First-principles data

Task: estimate the PBEsol+SOC result for FeCo4Mn in No. 191 (remark: doubtful).
Answer: near-Fermi-level density of states (DOS, window half-width ≈ 0.2 eV) 1.023 states/eV per atom, largest local spin magnetic moment μ_spin 2.818 Bohr magnetons and magnitude of the largest atomic orbital magnetic moment 0.047 Bohr magnetons

Q: What does DFT-PBEsol give for Ta2Ti2GeSi in No. 99?
A: The near-Fermi-level density of states (DOS, window half-width ≈ 0.2 eV) is 0.562 states/eV per atom, the isotropic shear modulus μ (Hill approximation) is 80.92 GPa, the E_Hill is 211.7 GPa, the c11 is 244.8 GPa, the c12 is 185.4 GPa and the c13 is 108.2 GPa.

Task: estimate the WC result for NbCu5 in No. 216 (cell parameters taken from ZrCu5).
Answer: near-Fermi-level density of states (DOS, window half-width ≈ 0.2 eV) 0.535 states/eV per atom

Task: estimate the DFT-r2SCAN result for L12 MnNi3 in No. 221 (-2% uniaxial deformation along [001]).
Answer: near-Fermi-level density of states (DOS, window half-width ≈ 0.2 eV) 0.485 states/eV per atom, avg. Fermi velocity v_F 4.664 10⁵ m/s, spin polarization ratio near the Fermi energy -24.30 %, largest local spin magnetic moment μ_spin 3.610 Bohr magnetons, energy difference ΔE with respect to the unstrained lattice 2.350 meV per atom and uniaxial stress (+ tensile, − compressive) -3.220 GPa
In experiments on unstrained MnNi3 (Pm-3m), the ordered moment is 3.2 μB (for Mn, ordered alloy).

Task: estimate the rev-vdW-DF2 result for Ca3In2Sn in Cmmm (remark: doubtful).
Answer: near-Fermi-level density of states (DOS, window half-width ≈ 0.2 eV) 0.398 states/eV per atom

Q: What does DFT (LDA) give for Pt2CoAl3 in No. 123?
A: The near-Fermi-level density of states (DOS, window half-width ≈ 0.2 eV) is 0.551 states/eV per atom.

Task: estimate the rev-vdW-DF2 result for Sr3GeO in Pm-3m (on the lattice of Ca3GeO).
Answer: near-Fermi-level density of states (DOS, window half-width ≈ 0.2 eV) 0.039 states/eV per atom

Q: What does DFT-HSE06 give for BaCaZn2Sn2 in No. 164?
A: The near-Fermi-level density of states (DOS, window half-width ≈ 0.2 eV) is 0.104 states/eV per atom, the isotropic shear modulus μ (Hill approximation) is 31.35 GPa, the E_Hill is 74.40 GPa, the c11 is 108.8 GPa, the c12 is 24.18 GPa and the c13 is 21.55 GPa.

Task: estimate the DFT-PBEsol result for IrPt in No. 123.
Answer: near-Fermi-level density of states (DOS, window half-width ≈ 0.2 eV) 1.409 states/eV per atom, unscreened plasma energy averaged over polarisation directions 8.680 eV, intraband plasma energy for polarisation parallel to the basal plane 8.463 eV, c-axis Drude plasma frequency 9.100 eV, directionally averaged resistivity–mean free path product 3.928 10⁻¹⁶ Ω m² and basal-plane ρλ 4.160 10⁻¹⁶ Ω m²

Task: estimate the WC result for Pt (+1% (110) biaxial strain).
Answer: near-Fermi-level density of states (DOS, window half-width ≈ 0.2 eV) 1.796 states/eV per atom, avg. Fermi velocity v_F 4.291 10⁵ m/s, unscreened plasma energy averaged over polarisation directions 8.713 eV, directionally averaged resistivity–mean free path product 3.517 10⁻¹⁶ Ω m², energy difference ΔE with respect to the unstrained lattice 3.331 meV per atom and mean in-plane normal stress in the tension-positive convention 3.627 GPa
When unstrained Pt (Fm-3m) is measured, the plasma energy is 5.15 eV (Drude fit by eye to infrared optical constants).

Q: What does DFT-r2SCAN give for Y2LaInO in No. 123?
A: The near-Fermi-level density of states (DOS, window half-width ≈ 0.2 eV) is 0.630 states/eV per atom, the unscreened plasma energy averaged over polarisation directions is 3.841 eV, the intraband plasma energy for polarisation parallel to the basal plane is 3.810 eV, the c-axis Drude plasma frequency is 3.901 eV, the directionally averaged resistivity–mean free path product is 15.89 10⁻¹⁶ Ω m² and the basal-plane ρλ is 15.98 10⁻¹⁶ Ω m².

Task: estimate the DFT (LDA) result for W2MoSi in P42/mmc (on the lattice of V2MoSi).
Answer: near-Fermi-level density of states (DOS, window half-width ≈ 0.2 eV) 0.405 states/eV per atom

Task: estimate the DFT-r2SCAN result for WTaSi2 in P-6m2 (on the lattice of WMoSi2).
Answer: near-Fermi-level density of states (DOS, window half-width ≈ 0.2 eV) 0.502 states/eV per atom, avg. Fermi velocity v_F 4.934 10⁵ m/s, unscreened plasma energy averaged over polarisation directions 5.089 eV, intraband plasma energy for polarisation parallel to the basal plane 4.810 eV, c-axis Drude plasma frequency 5.605 eV and directionally averaged resistivity–mean free path product 10.49 10⁻¹⁶ Ω m²

Q: What does DFT-r2SCAN give for L12 TaCo3 in Pm-3m (+0.8% biaxial strain in the (111) plane)?
A: The near-Fermi-level density of states (DOS, window half-width ≈ 0.2 eV) is 0.702 states/eV per atom, the avg. Fermi velocity v_F is 2.948 10⁵ m/s, the energy difference ΔE with respect to the unstrained lattice is 2.732 meV per atom and the mean in-plane normal stress in the tension-positive convention is 4.568 GPa.

Task: estimate the DFT-r2SCAN result for Ca2N2S in No. 15.
Answer: near-Fermi-level density of states (DOS, window half-width ≈ 0.2 eV) 0.470 states/eV per atom

Q: What does LDA (VWN) give for Ta8Au in No. 139?
A: The near-Fermi-level density of states (DOS, window half-width ≈ 0.2 eV) is 0.809 states/eV per atom.

Q: What does mBEEF give for NiSe2 in No. 164 (+2.4% (0001) biaxial strain)?
A: The near-Fermi-level density of states (DOS, window half-width ≈ 0.2 eV) is 0.451 states/eV per atom and the avg. Fermi velocity v_F is 4.733 10⁵ m/s.

Task: estimate the DFT-HSE06 result for Ti3Cu4 in No. 139 (+1% uniaxial deformation along [001]).
Answer: near-Fermi-level density of states (DOS, window half-width ≈ 0.2 eV) 0.307 states/eV per atom, spin polarization ratio near the Fermi energy -3.27 %, largest local spin magnetic moment μ_spin 0.579 Bohr magnetons, energy difference ΔE with respect to the unstrained lattice 0.537 meV per atom and uniaxial stress (+ tensile, − compressive) 1.354 GPa
Experiment gives unstrained Ti3Cu4 (I4/mmm) an ordered moment of 0.17 μB (single crystal, for Ti, 5 K, single-crystal neutron diffraction).

Q: What does DFT (LDA) give for BaZnSiGe2 in I4mm?
A: The near-Fermi-level density of states (DOS, window half-width ≈ 0.2 eV) is 0.282 states/eV per atom.

Task: estimate the vdW-DF2 result for ZrNbS3Te in P3m1.
Answer: near-Fermi-level density of states (DOS, window half-width ≈ 0.2 eV) 0.679 states/eV per atom

Q: What does r2SCAN+D3(BJ) give for CdSn3O4 in No. 38 (+1% (001) biaxial strain)?
A: The near-Fermi-level density of states (DOS, window half-width ≈ 0.2 eV) is 0.026 states/eV per atom, the energy difference ΔE with respect to the unstrained lattice is 1.703 meV per atom and the mean in-plane normal stress in the tension-positive convention is 1.580 GPa.

Task: estimate the DFT-r2SCAN result for CoSi in Pnma (+2.4% biaxial strain in the (001) plane, other dimensions held).
Answer: near-Fermi-level density of states (DOS, window half-width ≈ 0.2 eV) 0.583 states/eV per atom, energy difference ΔE with respect to the unstrained lattice 18.86 meV per atom and mean in-plane normal stress in the tension-positive convention 10.38 GPa

Task: estimate the WC result for Mo2Mn3Si in No. 166.
Answer: near-Fermi-level density of states (DOS, window half-width ≈ 0.2 eV) 1.046 states/eV per atom, spin polarization ratio near the Fermi energy 35.57 % and largest local spin magnetic moment μ_spin 1.381 Bohr magnetons

Task: estimate the DFT (LDA) result for Mo2ZrN in Cmmm (on the lattice of Hf2ZrN).
Answer: near-Fermi-level density of states (DOS, window half-width ≈ 0.2 eV) 1.044 states/eV per atom and avg. Fermi velocity v_F 2.745 10⁵ m/s